Computed values

Crystal	Symmetry	Case	Method	Remark	Result	lab value
InGaAl2P3As	Ima2	-	PBEsol	-	calculated energy gap 1.14 eV	-
α-tin monoxide	P4/nmm, No. 129	2D slab, 2 layers	PBE+D3(BJ)	-	cleaving energy 0.57 J/m^2	-
In₉AlGa₂Te₃Se₉	P31m, No. 157	-	PET-OMAD-S+D3(BJ) (machine-learned potential)	-	energy relative to the composition-weighted average of In₃GaTeSe₃ and In₃AlTeSe₃ in their P3m1 forms -0.042 meV per atom	-
Hf₂NbN₃	Immm, No. 71	(001) facet, 19.0 Å film	PBEsol	-	γ_surf 2.97 J/m^2	-
LaRu3Si2	P6/mmm	Zr substituting for La, 1 in 9	PBEsol	doubtful: the cells may differ in a second way, such as a distortion that only some of them made, so their differences needn't come from the stated change	DOS within ~0.4 eV of E_F 0.767 states/eV per atom	-
BaSnS₂	-	(010) slab, about 12 Å thick, with Sr for the outermost Ba	PBEsol	-	IP 4.07 eV	-
L21 Co₂FeGe	-	-	PBEsol	-	net magnetic moment μ 1.34 μ_B/atom	saturation moment per atom = 1.425 μB (full-Heusler)
Rh2O3(II)-type indium oxide	-	(010) facet, 11.0 Å film	BLYP	-	IP 6.05 eV	In2O3 (Ia-3): ionisation energy = 8.15 eV
Sn₂Si₃C₄Ge	Cm, No. 8	neutral carbon-on-silicon antisite (CSi) (next to 4 C), 30-atom cell	optB88-vdW	-	DOS within ~0.4 eV of E_F 0.100 states/eV per atom	-
Hf₃TiO₈	I4̄2m, No. 121	-	PBEsol	doubtful: the cell and its end members may not have kept one structure	energy relative to the composition-weighted average of HfO₂ and TiO₂ in their P42/nmc forms -25.26 meV per atom	-
BiSb₅Te₉	Cm, No. 8	2D slab, 2 layers	PBE+D3(BJ)	-	m_e* 0.09 mₑ	-
KAu₄SnGe	Ima2, No. 46	-	r2SCAN	-	DOS within ~0.4 eV of E_F 0.314 states/eV per atom	-
ScAlN₂	Cm, No. 8	-	LDA	-	volume 12.0 Å3/atom	-
W₂NbS₄Se₂	Cm, No. 8	-	r2SCAN+D3(BJ)+SOC	-	calculated energy gap 0.00 eV	-
TiTaSi₄	C2/m, No. 12	-	PBEsol	-	volume 14.3 Å3/atom	-
Co₂NiSi₆	Immm, No. 71	(001) facet, 5.6 Å film	WC	-	work function 4.76 eV	-